Simulation summary

* orthorhombic Ga3InAs2Sb2 (#38), at 8 GPa: PBEsol (remark: without LO-TO splitting) maximum zone-center phonon frequency (no LO-TO splitting) 272 1/cm
* TaVTi4Ga2 (I4/mmm): r2SCAN (remark: without LO-TO splitting) maximum zone-center phonon frequency (no LO-TO splitting) 276 1/cm
* cubic Co2LiGe (#225): PET-OMAD-S (machine-learned potential) (remark: without LO-TO splitting) maximum zone-center phonon frequency (no LO-TO splitting) 504 1/cm
* orthorhombic TaCa2KO5 (#71): CAM-B3LYP (remark: without LO-TO splitting) maximum zone-center phonon frequency (no LO-TO splitting) 765 1/cm
* orthorhombic RhW (#51): PET-OMAD-S (machine-learned potential) (remark: without LO-TO splitting) maximum zone-center phonon frequency (no LO-TO splitting) 209 1/cm
* Nb3Cu2 (I4/mmm), at 4 GPa: MACE-MPA-0 (machine-learned potential) (remark: without LO-TO splitting) maximum zone-center phonon frequency (no LO-TO splitting) 217 1/cm
* hexagonal VLiTe2 (#194), -1% biaxial strain in the (0001) plane: PET-OMAD-S (machine-learned potential) (remark: without LO-TO splitting) maximum zone-center phonon frequency (no LO-TO splitting) 318 1/cm
* CdHg3Zn4Te8 (P3m1): PBEsol (remark: without LO-TO splitting) maximum zone-center phonon frequency (no LO-TO splitting) 189 1/cm
* baddeleyite TiO2, +1.5% biaxial strain in the (001) plane: r2SCAN (remark: without LO-TO splitting) maximum zone-center phonon frequency (no LO-TO splitting) 772 1/cm; vs experiment: unstrained TiO2 (P42/mnm): highest zone-centre phonon 828 cm⁻¹ (300 K, polarised Raman)
* CsNaSn2Sb2 (P-3m1): HSE06 (remark: without LO-TO splitting) maximum zone-center phonon frequency (no LO-TO splitting) 141 1/cm
* AuGa4AlSb6 (P3m1): r2SCAN (remark: without LO-TO splitting) maximum zone-center phonon frequency (no LO-TO splitting) 315 1/cm
* SiGe4C (P3m1), at 3 GPa: HSE06 (remark: without LO-TO splitting) maximum zone-center phonon frequency (no LO-TO splitting) 676 1/cm
* tetragonal CuTi2Ge (#123), +1% biaxial strain in the (001) plane, other dimensions held: optB88-vdW (remark: doubtful: differences from other cells or methods may come from unequal k-meshes, smearings or other settings; without LO-TO splitting) maximum zone-center phonon frequency (no LO-TO splitting) 291 1/cm
* Si-III, at 4.5 GPa: r2SCAN (remark: without LO-TO splitting) maximum zone-center phonon frequency (no LO-TO splitting) 488 1/cm; vs experiment: Si (diamond cubic, Fd-3m) at ambient pressure: highest zone-centre phonon 520 cm⁻¹ (single crystal, micro-Raman)
* orthorhombic InB4P3As2 (#44): GFN1-xTB (tight binding) (remark: without LO-TO splitting) maximum zone-center phonon frequency (no LO-TO splitting) 681 1/cm
* monoclinic SnPbSSe (#10), +0.8% biaxial strain in the (010) plane: r2SCAN (remark: without LO-TO splitting) maximum zone-center phonon frequency (no LO-TO splitting) 203 1/cm
* tetragonal VTa5 (#123), -1.5% uniaxial strain along [110]: r2SCAN (remark: without LO-TO splitting) maximum zone-center phonon frequency (no LO-TO splitting) 214 1/cm
* monoclinic Cu2Y2Zn2As3P (#8): r2SCAN (remark: without LO-TO splitting) maximum zone-center phonon frequency (no LO-TO splitting) 287 1/cm
* pyrite-type SnO2, +1.5% shear strain between [110] and [001]: PBEsol (remark: without LO-TO splitting) maximum zone-center phonon frequency (no LO-TO splitting) 631 1/cm; vs experiment: unstrained SnO2 (rutile, P42/mnm): highest zone-centre phonon 779.2 cm⁻¹ (powder, Raman)
* tetragonal AuNiRu4 (#123): r2SCAN (remark: without LO-TO splitting) maximum zone-center phonon frequency (no LO-TO splitting) 256 1/cm
* orthorhombic NiRuW2 (#25), +1% uniaxial strain along [001]: r2SCAN (remark: without LO-TO splitting) maximum zone-center phonon frequency (no LO-TO splitting) 237 1/cm
* trigonal PtLaSb (#156): r2SCAN (remark: without LO-TO splitting) maximum zone-center phonon frequency (no LO-TO splitting) 182 1/cm
* In2Ga2SbAs3 (P3m1): PET-OMat-S (machine-learned potential) (remark: without LO-TO splitting) maximum zone-center phonon frequency (no LO-TO splitting) 238 1/cm
* Ti6In2C (P4/mmm): PBEsol (remark: without LO-TO splitting) maximum zone-center phonon frequency (no LO-TO splitting) 655 1/cm